Compound, Symmetry, System, Theory, Remark, Result, measured
diamond (C), -, -, r²SCAN+rVV10, -, ωTO(Γ) 1326 1/cm; ωLO(Γ) 1326 1/cm, "zone-centre TO phonon 1332.3 cm⁻¹ (diamond, unstressed, approximate value, Raman), zone-centre LO phonon 1333 cm⁻¹ (diamond, 300 K)"
Tl4PbTe3, I4/mcm, -, vdW-DF2, -, a 9.356 angstrom; unit-cell parameter c 14.115 angstrom, "a = 8.84, c = 13.06 Å (tetragonal)"
YCd4O(BO3)3, Cm, -, r2SCAN meta-GGA, -, formation enthalpy -2.25 eV/atom, -
C15 Ru₂La, Fd3̄m, -, revTPSS, -, a 7.622 angstrom, "a = 7.702 Å (cubic Laves phase, MgCu2 type)"
FeB-type HfSi, -, -, PBE0, -, formation enthalpy -0.88 eV/atom, "formation enthalpy -34 kcal/mol (298 K, listed as formation energy)"
VAgRb₂S₄, Fddd, -, r2SCAN meta-GGA, -, a 5.817 angstrom; lattice constant b 13.482 angstrom; unit-cell parameter c 23.318 angstrom, "a = 5.82, b = 13.359, c = 23.184 Å (diffraction, on the paper's own axes)"
L12 Pt₃Co, -, -, HSE06+D3, -, formation enthalpy -0.30 eV/atom, -
gamma′-AlNi₃, Pm3̄m, -, PBE0, -, formation enthalpy -0.48 eV/atom, formation enthalpy -0.3907 eV/atom (α')
orthorhombic Cr₇C₃, -, -, DFT (PBEsol), -, theoretical energy gap 0.00 eV, "Cr7C3 (phase not stated): band gap 0 eV (metallic, no gap)"
marcasite FeTe2, Pnnm, -, BEEF-vdW, -, volume per atom 21.7 Å³/atom, volume 21.44 Å³/atom (diffraction)
Li₂WO₆Te, P2₁/c, -, PBE0, -, theoretical energy gap 5.69 eV, -
CdDyCsSe₃, Cmcm, on the r2SCAN+rVV10 structure, G₀W₀@HSE06, 4f levels left out, theoretical direct gap Eg^dir 3.88 eV, "band gap 2.57 eV (single crystal, (010) face)"
cubic In₂CdS₄, -, -, r²SCAN0, -, static dielectric constant ε0 11.9, static permittivity 17
NdVO4, I41/amd, -, DFT (PBEsol), the highest polar mode's, ωTO(Γ) 806 1/cm, -
AgCs₂SbCl₆ double perovskite, -, -, r2SCAN meta-GGA, -, formation enthalpy -1.52 eV/atom, -
WMnO₄, P2/c, -, MS2, -, a 4.765 angstrom; lattice constant b 5.735 angstrom; unit-cell parameter c 4.978 angstrom; unit cell parameter beta 91.22 deg, "a = 4.824, b = 5.75, c = 4.99 Å (on the paper's own axes)"